Computed values

VReF₆ in R3̄, rhombohedral
functional: r2SCAN+U+rVV10
calculated VBM–CBM gap: 1.29 eV

ThTiGeO₆ in P312, trigonal
functional: DFT-HSE06
calculated VBM–CBM gap: 4.78 eV

LiMgGaH₆ in P1, triclinic
functional: DFT-PBEsol
calculated VBM–CBM gap: 3.39 eV

CaAl₂C₂ in P3̄m1, trigonal
functional: DFT-HSE06
calculated VBM–CBM gap: 1.59 eV

akatoreite (Mn₉Al₂Si₈O₂₄(OH)₈)
functional: r2SCAN+U+rVV10
calculated VBM–CBM gap: 3.20 eV

KCaAs in P6₃/mmc, hexagonal
functional: HSEsol
calculated VBM–CBM gap: 1.43 eV

Li₃MgNbO₅ in C2/c, monoclinic
functional: r2SCAN+U
calculated VBM–CBM gap: 3.26 eV

Sr₃Al₂W₂O₁₂ in P4̄m2, tetragonal
functional: DFT-r2SCAN
calculated VBM–CBM gap: 2.98 eV

cuprite-type Ag₂O
functional: DFT-HSE06
calculated VBM–CBM gap: 1.17 eV
experimental value: band gap = 1.35 eV (approximate)

Cs₂PdBr₄F₂ in I4/mmm, tetragonal
functional: DFT-HSE06
calculated VBM–CBM gap: 1.21 eV

thiogallate-type CdAl₂S₄
functional: r2SCANh
calculated VBM–CBM gap: 4.02 eV
experimental value: band gap = 4.2 eV (tetragonal, approximate)

FePt₅Ga₂ in Cmmm, orthorhombic
functional: DFT-r2SCAN
calculated VBM–CBM gap: 0.00 eV

LiRh₂Ir in Imm2, orthorhombic
functional: DFT-PBE
calculated VBM–CBM gap: 0.00 eV

CaHgPb in P6₃mc, hexagonal
functional: DFT-HSE06
calculated VBM–CBM gap: 0.00 eV

LuU₂SbO₄ in P4/mmm, tetragonal
functional: DFT-r2SCAN
calculated VBM–CBM gap: 0.23 eV

K₂TiS₃ in Cmcm, orthorhombic
functional: HSEsol
calculated VBM–CBM gap: 2.02 eV

Ca2CdS3 in Immm
functional: DFT-HSE06
calculated VBM–CBM gap: 3.40 eV

Te₂Br in P1̄, triclinic
functional: DFT-HSE06
calculated VBM–CBM gap: 0.74 eV
experimental value: Te2Br (phase not stated): band gap = 0.6 eV (single crystal, electrical conductivity vs temperature)

AgBiS₂ in R3̄m, rhombohedral
functional: DD-r2SCANH with spin-orbit coupling
calculated VBM–CBM gap: 0.67 eV
experimental value: AgBiS2 (phase not stated): band gap = 0.9 eV (reflectivity)

Cs₂CdO₂ in Pbcn, orthorhombic
functional: DFT-HSE06
calculated VBM–CBM gap: 3.09 eV

rhombohedral LaAlO3 in R-3c
functional: GW (G₀W₀@r2SCAN)
calculated VBM–CBM gap: 6.03 eV
experimental value: band gap = 5.6 eV (perovskite)

FeNb2S6 in P63/mcm
functional: DFT-HSE06
calculated VBM–CBM gap: 1.79 eV

ordered Cs₁.₅Rb₀.₅Se in Pmc2₁, orthorhombic
functional: DFT-HSE06
calculated VBM–CBM gap: 2.89 eV

Rb₂ScReO₆ in P3̄1c, trigonal
functional: DFT-r2SCAN
calculated VBM–CBM gap: 2.64 eV

beta-NaAlO₂
functional: r2SCANh
calculated VBM–CBM gap: 5.53 eV

TlGaO₂ in Ima2, orthorhombic
functional: DFT-HSE06
calculated VBM–CBM gap: 3.26 eV

Tl₂Hg₃Te₄ in C2/c, monoclinic
functional: DFT-HSE06
calculated VBM–CBM gap: 1.31 eV
experimental value: optical gap = 0.9 eV (at an unstated temperature)

HoInS₃ in R32, rhombohedral
functional: DFT-HSE06
remark: 4f levels left out
calculated VBM–CBM gap: 2.25 eV

RbTl₃PbS₃ in P2₁/m, monoclinic
functional: DFT-HSE06
calculated VBM–CBM gap: 1.22 eV

LaPt4B in P6/mmm
functional: DFT-PBE
calculated VBM–CBM gap: 0.00 eV

PtSnTe in Pca2₁, orthorhombic
functional: DFT-HSE06
calculated VBM–CBM gap: 0.19 eV

CdTe in P3̄m1, trigonal
functional: DFT-HSE06
calculated VBM–CBM gap: 1.54 eV
experimental value: CdTe (phase not stated): band gap = 1.5 eV (rounded value)